With PET-MAD-S 1.6 (machine-learned potential), we obtain for ZrGa2Si in P4/mmm, no. 123 an atomic volume of 16.8 A^3/atom.
Calculations on LiTaRuPb in F-43m, no. 216 with r2SCAN yield an atomic volume of 16.2 A^3/atom.
Calculations on D03 Cu3Al with PET-OMAD-S (machine-learned potential) yield an atomic volume of 12.0 A^3/atom.
Calculations on CdSc3O in Pm-3m, no. 221 with MACE-MPA-0 (machine-learned potential) yield an atomic volume of 17.3 A^3/atom.
With MACE-MPA-0 (machine-learned potential), we obtain for ordered Hf0.5Zr0.5NbGe in I4mm, no. 107 an atomic volume of 18.6 A^3/atom.
With MS-PBEl, we obtain for LaAuGa2 in R-3m, no. 166 an atomic volume of 22.1 A^3/atom.
Calculations on Cu4TiTeS3 in Cm, no. 8 with PET-OMAD-S (machine-learned potential) yield an atomic volume of 18.1 A^3/atom.
Calculations on MoRu2Ni in P-6m2, no. 187 (at a pressure of 1.5 GPa) with HSE06 yield an atomic volume of 13.2 A^3/atom.
Calculations on Sr2BeSb2 in Cmc21 with HSE12s yield an atomic volume of 32.0 A^3/atom.
Calculations on CaAgI2Br in C2, no. 5 with r²SCAN+D3(BJ) yield an atomic volume of 33.1 A^3/atom.
With HSE06, we obtain for CoPt3O6 in Cmmm, no. 65 (at a pressure of 2 GPa) (remark: not the ground state) an atomic volume of 10.9 A^3/atom.
With r²SCAN+SOC, we obtain for YRhPb in P4/nmm, no. 129 an atomic volume of 23.1 A^3/atom.
Calculations on AuSnSb in F-43m, no. 216 with r2SCAN yield an atomic volume of 26.1 A^3/atom.
Experimentally, PbTiO3 (P4mm) has a volume of 12.63 Å³/atom (diffraction). Calculations on PbTiO3 in C2/m with N12 yield an atomic volume of 13.7 A^3/atom.
Calculations on Pd6CuAu2Zn3 in Cmmm, no. 65 (at a pressure of 5 GPa) with PET-OMat-S (machine-learned potential) yield an atomic volume of 14.6 A^3/atom.
Measurements on MgMoO4 (C2/m) find a volume of 13.23 Å³/atom (293 K, diffraction). With LDA, we obtain for MgMoO4 in P21/c, no. 14 an atomic volume of 26.5 A^3/atom.
Calculations on Ba2CdBi2 in Cmc21, no. 36 with PBEsol yield an atomic volume of 38.4 A^3/atom.
With optB88-vdW, we obtain for ordered CaGe0.5Si0.5 in Amm2, no. 38 an atomic volume of 24.1 A^3/atom.
Calculations on B5Bi2As2Sb in R3m, no. 160 (+2% equibiaxial strain in (0001)) with r2SCAN yield an atomic volume of 17.9 A^3/atom.
Calculations on OsSi4P4 in P1, no. 1 with vdW-DF2 yield an atomic volume of 18.3 A^3/atom.
Calculations on In2Se5 in I4/m, no. 87 with r2SCAN yield an atomic volume of 28.1 A^3/atom.
With GFN1-xTB (tight binding), we obtain for ordered Sn0.25Si0.75 in Imm2, no. 44 an atomic volume of 24.1 A^3/atom.
Calculations on InBiSe2Te in Cm, no. 8 with rVV10 yield an atomic volume of 30.4 A^3/atom.
Calculations on Sn5Se4Te in R-3m with PBEsol yield an atomic volume of 27.2 A^3/atom.
Calculations on Ti2W5 in R-3m with OFR2 yield an atomic volume of 15.7 A^3/atom.
With rigid-ion Morse (force field), we obtain for ordered Mg0.8Zn0.2O in Immm, no. 71 (-3% equibiaxial strain in (010)) an atomic volume of 9.1 A^3/atom.
Calculations on Cs2RbTlCl4 in I4/mmm, no. 139 (+1% strain applied along the [001] axis) with SCAN+rVV10 yield an atomic volume of 38.0 A^3/atom.
Measurements on HgSe (F-43m) find a volume of 28.15 Å³/atom (diffraction). With HSE06, we obtain for zinc-blende HgSe an atomic volume of 29.6 A^3/atom.
Calculations on Ag2PbZrS2Se2 in C2, no. 5 with LDA yield an atomic volume of 23.4 A^3/atom.
Calculations on Pt2Rh3Al5 in P4/mmm, no. 123 with MACE-MPA-0 (machine-learned potential) yield an atomic volume of 14.0 A^3/atom.
Measurements on Ta2O5 (Pmmm) at ambient pressure find a volume of 12.73 Å³/atom (diffraction). With r2SCAN, we obtain for Ta2O5 in Cmmm, no. 65 (at a pressure of 1.5 GPa) an atomic volume of 13.8 A^3/atom.
With PBEsol, we obtain for InAl3As3Bi in P3m1, no. 156 an atomic volume of 26.3 A^3/atom.